Calculated properties

Formula, Space group, System, Functional, Remark, Result, measured
MgZnC₂N₄, I4̄2d, -, hybrid DFT (HSE06), -, calculated band gap 4.73 eV, -
Ta₂AuLi₅Te₈, P4̄2m, -, DFT (r2SCAN), -, calculated density 4.75 g/cm3; decomposition energy (negative if stable) 29 meV atom⁻¹; cohesive energy Ec 3.55 eV per atom, -
CdAuCs₆ (102), Amm2, -, r2SCAN+rVV10, -, surface energy σ 0.13 J/m2, -
SnPrNaSe₃, C2, -, r2SCAN+rVV10, 4f moments left out, magnetization M 0.00 μ_B/atom, -
Be3SiSb2Te2, P-4m2, -, r2SCAN+rVV10, -, bulk modulus B 63 GPa, -
Hf3CN, R-3, (10-14) surface, DFT (r2SCAN), -, surface energy σ 2.33 J/m2, -
HfTaWSb, Cmcm, -, r2SCAN+rVV10, -, calculated density 14.50 g/cm3; decomposition energy (negative if stable) 133 meV atom⁻¹; cohesive energy Ec 6.80 eV per atom; Fermi-level density of states 0.31 per eV per atom, -
CsGeSe₂, C2/m, -, r2SCAN+rVV10, -, bulk modulus B 17 GPa, -
mercury monoxide, P4₁, -, r2SCAN+D4, -, magnetization M 0.00 μ_B/atom, -
W₂HgSmO₈, P1̄, -, the Bethe-Salpeter equation (on r2SCAN's bands), -, BSE binding energy of the lowest singlet exciton 0.635 eV; energy separation from S1 to the first bright excitonic state 0.000 meV; energy spacing from the lowest singlet exciton (S1) to the first nondark one 0.000 meV; total oscillator strength of the lowest bright exciton 1.25 per nm³; lowest bright exciton oscillator strength for optimally polarised light 3.8 per nm³; energy of the lowest singlet exciton relative to the lowest triplet 460.1 meV, -
AgSbTeO₆, Pna2₁, -, DFT (r2SCAN), -, bulk modulus B 121 GPa, -
TaBP₂O₉ (100), I4̄c2, -, DFT (r2SCAN), -, surface energy σ 1.17 J/m2, -
CdBi₆Te₄, P3̄m1, -, r2SCAN+rVV10, -, ΔEf -0.19 eV per atom, -
rock-salt germanium(II) telluride, -, -, r2SCAN+rVV10, -, magnetization M 0.00 μ_B/atom, -
calcium magnesium dioxide, R3̄m, "temperature: 300, grain: 20", DFT (r2SCAN), -, "maximum directional lattice thermal conductivity at 300 K from the Boltzmann transport equation with r2SCAN 16.28 W/(m·K); isotope-pure κph at T = 300 K, averaged over directions (BTE, r2SCAN) 15.31 W/(m·K); τ_4ph⁻¹/τ_tot⁻¹ for heat-carrying modes (r2SCAN-BTE, T = 300 K) 10.6 %; mean free path above which phonons carry half of the heat at 300 K (Boltzmann transport, r²SCAN) 18.2 nm; κph,a (300 K, r2SCAN BTE) 14.05 W/(m·K); phonon thermal conductivity along b at 300 K from r²SCAN Boltzmann transport calculations 14.05 W/(m·K)", -
OsReTa₂HfB₂ (104), Amm2, -, DFT (r2SCAN), -, surface energy σ 3.37 J/m2, -
Pb5TeS4, I4/m, -, DFT (r2SCAN), -, calculated density 7.56 g/cm3; decomposition energy (negative if stable) 36 meV atom⁻¹; cohesive energy Ec 3.41 eV per atom, -
Sn2GeSi, P63mc, -, DFT (r2SCAN), -, calculated band gap 0.13 eV, -
IrCoGd₂B₄, P2₁/m, temperature: 300, r2SCAN+rVV10, -, "τ_4ph⁻¹/τ_tot⁻¹ for heat-carrying modes (r2SCAN-BTE, T = 300 K) 2.6 %; mean free path above which phonons carry half of the heat at 300 K (Boltzmann transport, r²SCAN) 108.3 nm", -
Ga₂Zn₂ScDy, P3m1, -, DFT-PBEsol, -, mean atomic volume 18.1 A^3/atom, -
SrBiO3, P21/c, "wavelength: 580, thickness: 600, diameter: 10, bias: 0.5, gap: HSE06, bands: semilocal, shift: -0.07", AMSET (on r2SCAN's bands), with an input set by hand, electron mobility in the photodiode 69.2 cm²/Vs; hole mobility in the photodiode 18.3 cm²/Vs, -
Mn₄Sr₇O₁₅, I4/mmm, -, r2SCAN+U, -, shear modulus μ 92 GPa; Young's modulus E 227 GPa, -
Ni₄CoW₂, C2/m, -, DFT (r2SCAN), -, largest atom-resolved magnetic moment 1.37 μB; magnetization 0.00 T; spin polarization ratio at the Fermi energy (absolute value) 0.00 %; energy by which FM order is favored over the best competing order -21 meV per magnetic atom, -
Y4Mg3In14Sn3N24, P3, -, DFT (r2SCAN), -, bulk modulus B 137 GPa, -
Ba2ThTe4, Pbam, "temperature: 900, bands: hse06, carriers: electrons, doping: 19", perturbation theory (r2SCAN), -, high-frequency dielectric constant used as input to AMSET 6.3, -
tungsten(IV) sulfide, P31m, -, r2SCAN+rVV10, -, calculated density 7.41 g/cm3; decomposition energy (negative if stable) 208 meV atom⁻¹; cohesive energy Ec 5.56 eV per atom, "WS2 (P63/mmc): cohesive energy 5.78 eV per atom; WS2 (tungstenite, hexagonal, P63/mmc): density 7.5 g/cm³ (283 K)"
fluorite-type cobalt disilicide, -, -, "r2SCAN, at 300 K with vibrations", -, equilibrium volume at 300 K (r2SCAN + phonons) 12.64 A^3/atom, volume 12.87 Å³/atom (diffraction)
Bi₂ZnCs, I4/mmm, -, DFT (r2SCAN), -, calculated density 6.79 g/cm3; decomposition energy (negative if stable) 42 meV atom⁻¹; cohesive energy Ec 1.93 eV per atom; Fermi-level density of states 0.34 per eV per atom, -
mercury(II) metavanadate, Pbcn, -, r2SCAN+D4, -, shear modulus μ 38 GPa; Young's modulus E 104 GPa, -
GaLa₂N₃, Cmc2₁, -, DFT (r2SCAN), -, calculated min. direct gap 1.89 eV, -
CdSb₂, I4₁22, temperature: 300, r2SCAN+rVV10, -, "maximum directional lattice thermal conductivity at 300 K from the Boltzmann transport equation with r2SCAN 2.52 W/(m·K); isotope-pure κph at T = 300 K, averaged over directions (BTE, r2SCAN) 1.73 W/(m·K); τ_4ph⁻¹/τ_tot⁻¹ for heat-carrying modes (r2SCAN-BTE, T = 300 K) 14.7 %; mean free path above which phonons carry half of the heat at 300 K (Boltzmann transport, r²SCAN) 40.1 nm; κph,a (300 K, r2SCAN BTE) 1.33 W/(m·K); phonon thermal conductivity along b at 300 K from r²SCAN Boltzmann transport calculations 1.33 W/(m·K)", -
Mo₂V₂O₁₁, P1, -, r2SCAN+U, -, mean atomic volume 13.4 A^3/atom, -